First-principles data

La2O6S in C2/c, No. 15 by HSEsol => θD 395 K; vs experiment: Debye temperature 360 K (powder, calorimetric, common value for Y, La and Eu compounds, +/-50 K, heat-pulse calorimetry)
La10OSe14 in I41/acd, No. 142 by HSE06+D3 => computed bandgap energy 2.20 eV
2-MnP4 by r²SCAN0 => computed smallest valence-to-conduction band separation at the same k-point 2.66 eV; vs experiment: MnP4 (monoclinic 8-layer (8L), C2/c): band gap 0.28 eV (single crystal, thermal gap, twice the resistivity activation energy, resistivity vs temperature)
ThOS in P4/nmm by HSEsol => formation enthalpy -3.32 eV atom⁻¹
Li3NiCoMnO6 in C2 by PBE0 => m_spin(Ni) 1.68 μ_B, m_spin(Mn) 2.64 μ_B
corundum-type Mg4O9Ta2, on the r2SCAN structure by CAM-B3LYP => computed bandgap energy 9.19 eV
zinc-blende ZnS in F-43m by rev-vdW-DF2 (remark: without LO-TO splitting) => top zone-centre optical mode 268 cm^-1; vs experiment: highest zone-centre phonon 277.5 cm⁻¹ (16 K, Raman scattering)
half-Heusler ZrCoSb in F-43m by revPBE+D3 => compressional wave velocity vp 5.70 km s⁻¹, transverse sound velocity vt 3.28 km s⁻¹, θD 412 K; vs experiment: longitudinal speed of sound 5.488 km/s (half-Heusler, ceramic), transverse speed of sound 3.123 km/s (polycrystal, 96% dense, ultrasonic pulse-echo), Debye temperature 376 K (polycrystal, 96% dense, from elastic constants, from pulse-echo sound velocities)
ClO3PbV in Pnma, No. 62, on the r2SCAN+rVV10 structure by HISS => computed smallest valence-to-conduction band separation at the same k-point 3.78 eV; vs experiment: band gap 2.25 eV (powder, diffuse reflectance)
Heusler Co2MnSn by r²SCAN+rVV10 => formation enthalpy -0.17 eV atom⁻¹; vs experiment: formation enthalpy -0.1617 eV/atom (powder, 298 K, high-temperature direct synthesis calorimetry)
cubic Laves phase Al2Lu by PBE0 => formation enthalpy -0.54 eV atom⁻¹
β-Si2Th by BEEF-vdW => V/N 20.4 Å³/atom; vs experiment: volume 20.38 Å³/atom (diffraction)
cubic AlAs by vdW-DF3-opt2 => shear modulus of a randomly oriented polycrystal 40.7 GPa, polycrystalline Young's modulus E 102 GPa, Poisson coefficient ν in the isotropic approximation 0.254, c11 106 GPa, c12 51.0 GPa, c13 51.0 GPa; vs experiment: shear modulus 42.4 GPa, Young's modulus 116 GPa, Poisson's ratio 0.27, C11 120.5 GPa (cubic, 298 K), C12 57.5 GPa (zincblende)
GaCl3 in C2/m by HSEsol => formation enthalpy -1.24 eV atom⁻¹; vs experiment: formation enthalpy -525 kJ/mol (298 K, thermochemical tables)
H2Mg7O16Si4 in C2, No. 5 by DFT-LDA (remark: in the model cell's axes, which needn't be the real crystal's) => c11 276 GPa, c12 75.1 GPa, c13 97.4 GPa, c33 296 GPa, c44 93.8 GPa, c66 88.4 GPa
melilite-type CdGe2OS6Sr2 by B3LYP => computed smallest valence-to-conduction band separation at the same k-point 3.73 eV; vs experiment: band gap 3.13 eV (powder, 295 K, diffuse reflectance)
ClOTi in Pmmn, No. 59 by vdW-DF3-opt2 => shear modulus of a randomly oriented polycrystal 32.5 GPa, polycrystalline Young's modulus E 77.9 GPa, Poisson coefficient ν in the isotropic approximation 0.198, c11 152 GPa, c12 5.2 GPa, c13 17.7 GPa
C14 HfMn2 in P63/mmc, No. 194 by PBE+D3 => formation enthalpy -0.30 eV atom⁻¹; vs experiment: formation enthalpy -60.9 kJ/mol, or -0.2104 eV/atom (powder, high-temperature direct synthesis calorimetry)
Tl2SnS3 in C2/m by HSE06 hybrid DFT => a-axis length 24.442 angstrom, b lattice parameter 3.862 angstrom, length of lattice vector c 7.508 angstrom, lattice angle β 92.08 °
FeSi-type AlPt by B3LYP => a-axis length 4.930 angstrom; vs experiment: a = 4.863 Å (FeSi type, powder XRD with LaB6 standard)
C54 Si2Ti by RPBE => compression modulus 136 GPa; vs experiment: bulk modulus 148.9 GPa (single crystal, Hill average of Nakamura's measured elastic constants)
orthorhombic SeSn in Pnma, No. 62 by PBE0 => εs 25.6; vs experiment: static permittivity 45 (orthorhombic, distorted NaCl)
GeIn2Na2S6 in Cc, No. 9 by DFT-LDA => formation enthalpy -0.76 eV atom⁻¹
BiGdPd in F-43m, No. 216 by HSE06+D3 => V/N 23.9 Å³/atom